Task: estimate the MACE-MPA-0 (machine-learned potential) result for C2SiTa [P63mc, #186].
Answer: cell volume per atom 12.5 A^3/atom

Q: What does MACE-MPA-0 (machine-learned potential) give for CaO2Zn [R3m, #160]?
A: The cell volume per atom is 15.2 A^3/atom.

Q: What does GGA-PBE give for ErCoIn4 [Pmma]?
A: The cell volume per atom is 21.9 A^3/atom.

Task: estimate the GGA-PBE result for Cd2MgSe3 [P3m1, #156] (+4.5% uniaxial strain along [1-100]).
Answer: cell volume per atom 28.9 A^3/atom

Q: What does GGA-PBE give for CaO6SrTi2 [Pmm2, #25]?
A: The cell volume per atom is 12.3 A^3/atom.

Q: What does GGA-PBE give for Co2PdRuSi8 [Pmm2, #25]?
A: The cell volume per atom is 14.2 A^3/atom.

Experimentally, TeZn (F-43m) has a volume of 28.22 Å³/atom (diffraction).
Task: estimate the AM05 result for TeZn [F-43m, #216].
Answer: cell volume per atom 28.2 A^3/atom

As measured, Fe (Im-3m) has a volume of 11.78 Å³/atom (298 K, diffraction).
Q: What does SevenNet-l3i5 (machine-learned potential) give for Fe [Im-3m] (started as bcc)?
A: The cell volume per atom is 11.5 A^3/atom.

Task: estimate the r2SCAN+rVV10 result for AlBN2 [P-6m2].
Answer: cell volume per atom 11.1 A^3/atom

Task: estimate the GGA-PBEsol result for cubic perovskite CaCsF3 [Pm-3m, #221].
Answer: cell volume per atom 18.2 A^3/atom

Q: What does r²SCAN give for Au2CuSn [P3m1] (at 8 GPa)?
A: The cell volume per atom is 17.1 A^3/atom.

Task: estimate the SevenNet-l3i5 (machine-learned potential) result for Fe6GePt [P4/mmm, #123] (-1.6% uniaxial strain along [001]) (remark: doubtful: it relaxed to a cell whose proportions differ from the given one's by over 8%).
Answer: cell volume per atom 12.8 A^3/atom

Q: What does r²SCAN give for MgMnSeTe [Pmm2, #25] (remark: not the ground state)?
A: The cell volume per atom is 29.2 A^3/atom.

As measured, MoSi2 (I4/mmm) has a volume of 13.42 Å³/atom (diffraction).
Task: estimate the GGA-PBE result for α-MoSi2 [I4/mmm].
Answer: cell volume per atom 13.6 A^3/atom

In experiments on Ga2LiPd (Fm-3m) at ambient pressure, the volume is 13.87 Å³/atom (diffraction).
Q: What does MS2 give for Ga2LiPd [Fm-3m, #225] (at 10 GPa)?
A: The cell volume per atom is 13.0 A^3/atom.

Task: estimate the PET-OMat-S (machine-learned potential) result for CuO4Sr2 [I4/mmm, #139] (-3% uniaxial strain along [001]).
Answer: cell volume per atom 13.3 A^3/atom

Q: What does GGA-PBE give for BiClCuP [R3m, #160] (at 1 GPa)?
A: The cell volume per atom is 26.1 A^3/atom.

Q: What does GGA-PBE give for ordered Mg0.5Cd0.5F2 [Cmmm, #65] (-0.5% biaxial strain in the (001) plane)?
A: The cell volume per atom is 13.5 A^3/atom.

Q: What does LDA give for HfTe2 [P-3m1, #164]?
A: The cell volume per atom is 27.6 A^3/atom.

Task: estimate the PBE+D3 result for N2SiZn [R3m, #160].
Answer: cell volume per atom 10.6 A^3/atom

As measured, unstrained GeO2 (P42/mnm) has a volume of 9.26 Å³/atom (diffraction).
Q: What does PET-OMat-S (machine-learned potential) give for cristobalite-type GeO2 [P41212, #92] (+2.4% biaxial strain in the (001) plane)?
A: The cell volume per atom is 16.3 A^3/atom.

Task: estimate the SevenNet-l3i5+D3(BJ) (machine-learned potential) result for ordered Sc0.8In0.2N [I4/mmm, #139] (-0.75% biaxial strain in the (001) plane).
Answer: cell volume per atom 11.4 A^3/atom

When TiAu (Pm-3m) is measured, the volume is 17.23 Å³/atom (diffraction).
Q: What does EAM (force field) give for B2 TiAu [Pm-3m]?
A: The cell volume per atom is 18.1 A^3/atom.

Task: estimate the GGA-PBEsol result for Al2BiLaO6 [R32, #155].
Answer: cell volume per atom 10.8 A^3/atom